Simulation summary

At the DFT (PBE) level, NbScSe8Sr4 (C2/m, no. 12) (P = 2 GPa) shows a distance from niobium to the furthest atom in its first coordination sphere of 2.576 Å and a relative volume variation of -4.091 %.
According to rVV10, O2PbSn (P4mm, no. 99) has a cell volume per atom of 19.6 A^3/atom.
According to DFT (PBE), AuIn (P4/mmm, no. 123) (relaxed from Cmmm) (remark: doubtful) has a density of states within about 0.2 eV of the Fermi energy of 0.282 states/eV per atom and a Fermi velocity averaged over the Fermi surface of 11.88 10⁵ m/s.
Measurements on LiCl (Fm-3m) find a = 5.13 Å (rock-salt (B1), 298 K) and a density of 2.068 g/cm³ (single crystal, 295 K). According to DFT (r2SCAN), rock-salt LiCl (Fm-3m) has a unit cell dimension a of 5.117 Å and a mass density of 2.101 g/cm^3.
At the GFN1-xTB (tight binding) level, MoS2Se2W (P3m1, no. 156) (under biaxial strain of +0.75% in the (0001) plane) shows a me* of 0.91 mₑ.
At the HSE06@PBE level, Mg3ZnO4 (Pm-3m) (at 5 GPa) shows a calculated minimum direct band gap of 5.452 eV.
According to DFT (r2SCAN), LiNaSb2Se4 (Pmm2, no. 25) (+1% uniaxial strain parallel to [001]) has a cell volume per atom of 25.0 A^3/atom.
At the rev-vdW-DF2 level, BrCGa (P-3m1, no. 164) (lattice fixed to that of GaCI) shows a density of states within about 0.2 eV of the Fermi energy of 0.145 states/eV per atom.
According to PBE+D3(BJ), fluorite-type F2Hg (P = 10 GPa) has a softest optical mode frequency at q = 0 (negative if unstable) of 230.9 cm⁻¹.
According to PBE+D3(BJ), ordered GaP0.125As0.875 (Cm, no. 8) (remark: doubtful: the gap is so narrow that the bands may be inverted) has a me* of 0.02 mₑ.
According to DFT (PBE), ordered Ta0.5Nb0.5N (Pmm2, no. 25) (applied [100]–[001] shear of +4.5%) has a density of states within about 0.2 eV of the Fermi energy of 0.068 states/eV per atom, a strain energy of 15.69 meV/atom and a τ of 10.14 GPa.
At the MACE-MPA-0 (machine-learned potential) level, ordered PbGe0.25Sn0.75 (Cm, no. 8) shows a Hill-averaged shear modulus GH of 7.70 GPa, a polycrystalline Young's modulus (Hill) of 21.31 GPa, a Poisson's ratio from the Hill-averaged bulk and shear moduli of 0.383, a speed of sound (longitudinal, polycrystalline) of 2.414 km s⁻¹, a transverse acoustic velocity vT in polycrystalline form of 1.050 km s⁻¹ and an elastic Debye temperature θD of 105.6 K.
At the DFT (PBEsol) level, SiTiV (F-43m, no. 216) shows a cell volume per atom of 17.4 A^3/atom.
Experiment gives Al3Ti (I4/mmm) a Debye temperature of 681 K (single crystal, 295 K, from elastic constants, ultrasonic velocities). According to DFT (r2SCAN), cubic Al3Ti has a transverse acoustic velocity vT in polycrystalline form of 4.781 km s⁻¹ and an elastic Debye temperature θD of 632.2 K.
At the PET-OMat-S (machine-learned potential) level, ScBiTi2O6 (R3) shows a cell volume per atom of 12.0 A^3/atom.
At the DFT (r2SCAN) level, ordered Si0.5Sn0.5 (R3m, no. 160) shows a mass density of 4.495 g/cm^3, an average nearest-neighbor distance of 2.545 Å, a unit cell dimension a of 4.232 Å, a lattice parameter c of 73.42 Å and an average Sn-site bond length (4 nearest neighbors) of 2.668 Å.